First-principles data

MgZn4Te5 in P3m1 was studied in hybrid DFT (HSE06), where its computed smallest direct band-gap energy E_g,dir equals 2.23 eV and its computed band gap with SOC equals 1.92 eV.
Within HSEsol, CaIn2O4 (calcium indate) in Fd-3m, #227 is found to have a computed smallest direct band-gap energy E_g,dir of 3.60 eV, a calculated density of 5.70 g/cm³ and a signed distance to the hull of all other phases (positive above) of 10 meV per atom. As measured, CaIn2O4 (orthorhombic, Pnma) has a band gap of 3.88 eV (powder, diffuse reflectance).
Within DFT (r2SCAN), AgZnInTe3 in Cm, #8 is found to have a computed smallest direct band-gap energy E_g,dir of 0.55 eV.
Within hybrid DFT (HSE06), chalcopyrite silver gallium selenide is found to have a computed smallest direct band-gap energy E_g,dir of 1.40 eV. As measured, AgGaSe2 (I-42d) has a band gap of 1.76 eV (single crystal, 295 K, optical absorption edge).